InSe in C2/m, -4.5% uniaxial strain along [001]
functional: rVV10
remark: doubtful: it relaxed to a cell whose proportions differ from the given one's by over 8%
lowest optical phonon at the zone centre (negative if imaginary): 45.27 cm⁻¹

ZnAg6Al in P-6m2
functional: r²SCAN
energy of formation: 0.0 eV per atom

Mo2SSeTe2 in R3m, -1.2% biaxial strain in the (0001) plane
functional: r²SCAN+rVV10
lowest optical phonon at the zone centre (negative if imaginary): 25.62 cm⁻¹

rock-salt SnSe in Fm-3m
functional: MS0
remark: doubtful: the cell's symmetry or starting geometry may have kept it from a lower structure
volume: 27 Å³ per atom
experiment: volume = 27.27 Å³/atom (diffraction)

BaLaS2F in P4/nmm
functional: PET-OMat-S (machine-learned potential)
remark: without LO-TO splitting
top optical phonon: 353 cm⁻¹

LaPtSi in I41md, -0.5% biaxial strain in the (001) plane
functional: r²SCAN
density of states within about 0.2 eV of the Fermi level: 0.589 states/eV per atom
energy relative to the unstrained cell: 0.564 meV/atom
mean in-plane stress, positive in tension: -0.785 GPa

NaGdSe2 in R-3m, -0.8% biaxial strain in the (0001) plane
functional: mTASK
calculated band gap: 2.7 eV

Ga3AlN2Sb2 in R3m
functional: SevenNet-0 (machine-learned potential)
remark: doubtful: it relaxed to a cell whose proportions differ from the given one's by over 8%
energy of formation: -0.1 eV per atom